Simulation summary

ScYSe3 (#11), on the lattice of ScBiSe3 / MGGAC / calculated smallest direct gap: 1.596 eV
In2TaNbO8 (#3), +1.2% biaxial strain in the (010) plane / HSE06@PBE / calculated smallest direct gap: 5.323 eV
tetragonal WO3 (P4/ncc) / TPSSh (remark: doubtful: the cell's symmetry or starting geometry may have kept it from a lower structure) / calculated smallest direct gap: 1.330 eV / median photon energy of the optical transitions: 5.320 eV [observed: WO3 (P21/c): smallest direct gap 3.5 eV (direct optical gap, photoelectrochemical)]
Ba2ZnS3 (#62), +0.8% biaxial strain in the (001) plane / HSE / calculated smallest direct gap: 2.926 eV / hole effective mass m_h* harmonically averaged over directions: 0.763 mₑ / strain energy per atom: 0.874 meV/atom / average of the two in-plane principal stresses (tension taken as positive): 0.644 GPa [observed: unstrained Ba2ZnS3 (Pnma): band gap 3.18 eV (powder, optical absorption spectrum)]